Simulation summary

tetragonal Li₂CdSiS₄ (space group I4̄) by HSE -> cell volume per atom 20.9 Å³/atom
monoclinic CrW₃N₆ (space group C2/m) by r²SCAN -> cell volume per atom 9.8 Å³/atom
CeNiPd6 (space group Fm-3m) by r²SCAN -> cell volume per atom 15.8 Å³/atom
hexagonal Na₂LiP (space group P6₃/mmc) by LAK -> cell volume per atom 19.5 Å³/atom
tetragonal AuPS₄ (space group P4₂/mcm) by GGA-PBE -> cell volume per atom 42.0 Å³/atom; vs lab value: AuPS4 (P-1): volume = 26.50 Å³/atom (diffraction)
rhombohedral ZrAl (space group R3̄m) by r²SCAN -> cell volume per atom 19.1 Å³/atom
monoclinic Ba₄Fe₃TiO₁₂ (space group Cm) by r²SCAN -> cell volume per atom 13.2 Å³/atom
hexagonal Pt₂ZrAl (space group P6₃/mmc) by r²SCAN -> cell volume per atom 17.2 Å³/atom
TaW2B2C (space group Cmmm) by r²SCAN -> cell volume per atom 10.7 Å³/atom
cubic NaSrIrH₆ (space group F4̄3m) by r²SCAN -> cell volume per atom 11.5 Å³/atom
tetragonal ThMnZnGe₂ (space group P4₂/mmc) by r²SCAN -> cell volume per atom 18.9 Å³/atom
AgTaF6 (space group Fm-3m) by r²SCAN -> cell volume per atom 20.6 Å³/atom; vs lab value: AgTaF6 (P42/mcm): volume = 14.98 Å³/atom (diffraction)
tetragonal Li₂CaGeO₄ (space group I4̄2m) by r²SCAN+rVV10 -> cell volume per atom 10.7 Å³/atom; vs lab value: volume = 10.89 Å³/atom (diffraction)
monoclinic Sc₂RhSi₂ (space group C2/c) by r²SCAN -> cell volume per atom 16.8 Å³/atom
orthorhombic FeGaAl (space group Fdd2) by r²SCAN -> cell volume per atom 13.2 Å³/atom
monoclinic La₂CoScO₆ (space group P2₁/c) by GGA-PBE -> cell volume per atom 12.2 Å³/atom
Ag3P11 (space group Cm) by r²SCAN -> cell volume per atom 20.5 Å³/atom; vs lab value: volume = 20.31 Å³/atom (diffraction)
monoclinic BeMnAlO₄ (space group P2₁/c) by r²SCAN+U -> cell volume per atom 8.8 Å³/atom
La3FeSb6 (space group C2) by r²SCAN -> cell volume per atom 29.6 Å³/atom
Nb2IrB2 (space group P4/mnc), no spin by GGA-PBE -> cell volume per atom 12.1 Å³/atom
orthorhombic YbNiSi (space group Pnma) by r²SCAN -> cell volume per atom 16.3 Å³/atom
cubic GdAg₆In (space group Fm3̄m) by r²SCAN -> cell volume per atom 19.4 Å³/atom
triclinic Ir₂TeI₄ (space group P1̄) by r²SCAN+D3 -> cell volume per atom 31.0 Å³/atom
trigonal Na₂GeTeO₆ (space group P3̄1c) by HSE -> cell volume per atom 12.0 Å³/atom; vs lab value: volume = 11.96 Å³/atom (diffraction)